Calculated properties

With PET-OMat-S (machine-learned potential), we obtain for MnNiTi₂O₆ (manganese nickel titanium oxide) in R3 (remark: not the ground state) an atomic volume of 10.8 Å³ per atom.
With MACE-MPA-0+D3(BJ) (machine-learned potential), we obtain for NaNO2 in Imm2 an atomic volume of 13.3 Å³ per atom. Measurements on NaNO2 (Imm2) find a volume of 13.00 Å³/atom (30 K, diffraction).
With MACE-MPA-0 (machine-learned potential), we obtain for β-FeB in Pnma an atomic volume of 7.8 Å³ per atom. As measured, it has a volume of 8.23 Å³/atom (300 K, diffraction).
With GFN1-xTB (tight binding), we obtain for Ge3Si5 in Cm an atomic volume of 22.9 Å³ per atom.
With PET-OMat-S (machine-learned potential), we obtain for ordered PbS₀.₈Se₀.₂ in R3̄m an atomic volume of 27.6 Å³ per atom.
With PBE, we obtain for ZnSe (zinc selenide) in P4₂/mnm an atomic volume of 24.9 Å³ per atom. In experiments on ZnSe (F-43m), the volume is 22.76 Å³/atom (diffraction).
Calculations on LaYAl2O6 in P4/mmm with PBEsol yield an atomic volume of 10.3 Å³ per atom.
With SevenNet-l3i5 (machine-learned potential), we obtain for defect chalcopyrite ZnGa2Te4 in I-4 an atomic volume of 31.7 Å³ per atom.
Calculations on scheelite-type NaO₄I in I4₁/a with LDA yield an atomic volume of 12.8 Å³ per atom. Experimentally, it has a volume of 14.18 Å³/atom (diffraction).
With PET-OMAD-S (machine-learned potential), we obtain for fluorite-type MgF2 in Fm-3m an atomic volume of 10.0 Å³ per atom. In the lab, MgF2 (P42/mnm) shows a volume of 10.88 Å³/atom (diffraction).
Calculations on PtFeCo₃Ni₃ intermetallic in C2/m with EAM (force field) yield an atomic volume of 11.2 Å³ per atom.
Calculations on NaPO₂ in Imm2 with PBE+D3(BJ) yield an atomic volume of 15.5 Å³ per atom.
With LDA, we obtain for Ti₄Fe₈SnC₃ (titanium iron tin carbide) in Pm3̄m an atomic volume of 10.2 Å³ per atom.
With LDA, we obtain for HfNbMo₂Co₄Si₄ in Pm an atomic volume of 12.6 Å³ per atom.
Calculations on Li₂N₂S₃O₃ in C2 with revPBE+D3(BJ) yield an atomic volume of 13.5 Å³ per atom.
Calculations on Ba₂ScCAs in P6̄m2 with PET-OMat-S (machine-learned potential) yield an atomic volume of 30.4 Å³ per atom.
Calculations on SiSe₂ in Fdd2 with LDA yield an atomic volume of 25.9 Å³ per atom. As measured, SiSe2 (Ibam) has a volume of 28.25 Å³/atom (diffraction).
Calculations on Y₂Zr₂O₇ (yttrium zirconium oxide) in Fd3̄m with r2SCAN yield an atomic volume of 13.1 Å³ per atom.
Calculations on BiSbTe₃ in R3̄m with SevenNet-0+D3(BJ) (machine-learned potential) yield an atomic volume of 32.4 Å³ per atom.
With r2SCAN, we obtain for LaWB₄ (lanthanum tungsten boride) in Cmmm an atomic volume of 11.6 Å³ per atom.
Calculations on Ag₆AsPO₈ in P23 with MACE-MPA-0 (machine-learned potential) yield an atomic volume of 14.8 Å³ per atom.
With PBE, we obtain for Ta₂VC₃ (tantalum vanadium carbide) in P3̄m1 an atomic volume of 10.5 Å³ per atom.
Calculations on HfZnO₃ (hafnium zinc oxide) in R32 with PBEsol yield an atomic volume of 11.5 Å³ per atom.
Calculations on Bi₂Te₃ (bismuth telluride) in R3̄m with SevenNet-0+D3(BJ) (machine-learned potential) yield an atomic volume of 33.5 Å³ per atom. When it is measured, the volume is 33.95 Å³/atom (diffraction).
Calculations on ordered Cd₀.₅Zn₀.₅S in P3m1 with Stillinger-Weber (force field) yield an atomic volume of 22.2 Å³ per atom.
With PET-OMAD-S (machine-learned potential), we obtain for Cs2PbSnBr5Cl in Amm2 an atomic volume of 38.5 Å³ per atom.
With LDA, we obtain for ordered ZnS₀.₅Se₀.₅ in Pmc2₁ an atomic volume of 19.9 Å³ per atom.
Calculations on NbNBr in P3m1 with PBE+D3(BJ) yield an atomic volume of 17.1 Å³ per atom.
With PET-OMAD-S (machine-learned potential), we obtain for Lu2Pt2BiSb in R3m an atomic volume of 23.2 Å³ per atom.
Calculations on Ca₂Sn₂SiGeO₁₀ in C2 with PBEsol yield an atomic volume of 12.6 Å³ per atom.
With PBE, we obtain for CaNi₂As₂ (calcium nickel arsenide) in I4/mmm an atomic volume of 16.9 Å³ per atom.
Calculations on cubic Sr2NiWO6 in Fm-3m with PBEsol yield an atomic volume of 12.1 Å³ per atom. Experiment gives Sr2NiWO6 (I4/m) a volume of 12.22 Å³/atom (diffraction).